DFT results

Calculations on Sc4CuAgGa6 in Fmm2 with BEEF-vdW yield an average volume per atom of 18 A^3/atom.
With DFT-r2SCAN, we obtain for La2GaNiB2N2 in P-4m2 an average volume per atom of 14 A^3/atom.
Calculations on Ga5NP3As in R3m, no. 160 with DFT (LDA) yield an average volume per atom of 18 A^3/atom.
When BaS3 (P21212) is measured, the volume is 24.16 Å³/atom (diffraction). Calculations on BaS3 in Aea2 with DFT (LDA) yield an average volume per atom of 26 A^3/atom.
With DFT-PBEsol, we obtain for Sn2Si3C3 in Pm, no. 6 (-0.5% biaxial strain in the (100) plane) an average volume per atom of 15 A^3/atom.
Calculations on BaPdAg2 in R-3m, no. 166 with BEEF-vdW yield an average volume per atom of 27 A^3/atom.
With DFT-r2SCAN, we obtain for BaSrAu4Ag2Zn4 in C2/m, no. 12 (at 3 GPa) an average volume per atom of 21 A^3/atom.
With MACE-MPA-0 (machine-learned potential), we obtain for BaMg2Zn2 in C2/m, no. 12 an average volume per atom of 27 A^3/atom.
With HISS, we obtain for Cd3SnS3Se in R3m, no. 160 an average volume per atom of 22 A^3/atom.
Calculations on Cu2AgSn2 in P-3m1, no. 164 with DFT-PBEsol yield an average volume per atom of 18 A^3/atom.
Calculations on BeCdSeTe in Pmm2, no. 25 (+1.5% biaxial strain in the (100) plane) with HISS yield an average volume per atom of 26 A^3/atom.
With optB88-vdW, we obtain for BaZrAs2 in P63/mmc, no. 194 an average volume per atom of 27 A^3/atom.
Calculations on LaGaOSe2 in Pbcm, no. 57 with BEEF-vdW yield an average volume per atom of 21 A^3/atom.
With HSEsol, we obtain for CaRhNiGa2 in I-4m2 an average volume per atom of 17 A^3/atom.
Calculations on WRe2S5Te in P3m1, no. 156 with DFT (LDA) yield an average volume per atom of 18 A^3/atom.
Calculations on Al2SnO5 in Cmcm, no. 63 with PET-MAD-S 1.6+D3(BJ) (machine-learned potential) yield an average volume per atom of 11 A^3/atom.
With DFT-r2SCAN, we obtain for Pb2Sn4Se5Te in P3m1, no. 156 an average volume per atom of 29 A^3/atom.
Calculations on Sr2CrNbO6 in C2/m, no. 12 with PET-OMat-S+D3(BJ) (machine-learned potential) (remark: not the ground state) yield an average volume per atom of 13 A^3/atom.
With rVV10, we obtain for Te2O3F2 in P-1, no. 2 (+1% biaxial strain in the (001) plane) an average volume per atom of 15 A^3/atom.
Calculations on ordered AlSb0.75As0.25 in Pm-3m, no. 221 with DFT-HSE06 yield an average volume per atom of 22 A^3/atom.
With PET-OMat-S (machine-learned potential), we obtain for SrMg3SnN4 in Cm, no. 8 an average volume per atom of 15 A^3/atom.
Calculations on In2Al5Sb7 in I-4m2, no. 119 with DFT-r2SCAN yield an average volume per atom of 31 A^3/atom.
With SOGGA11, we obtain for ordered Mg0.25Cd0.25Zn0.5 in I-4m2, no. 119 an average volume per atom of 20 A^3/atom.
With DFT-PBEsol, we obtain for LaIr2SiAs in I4mm, no. 107 an average volume per atom of 18 A^3/atom.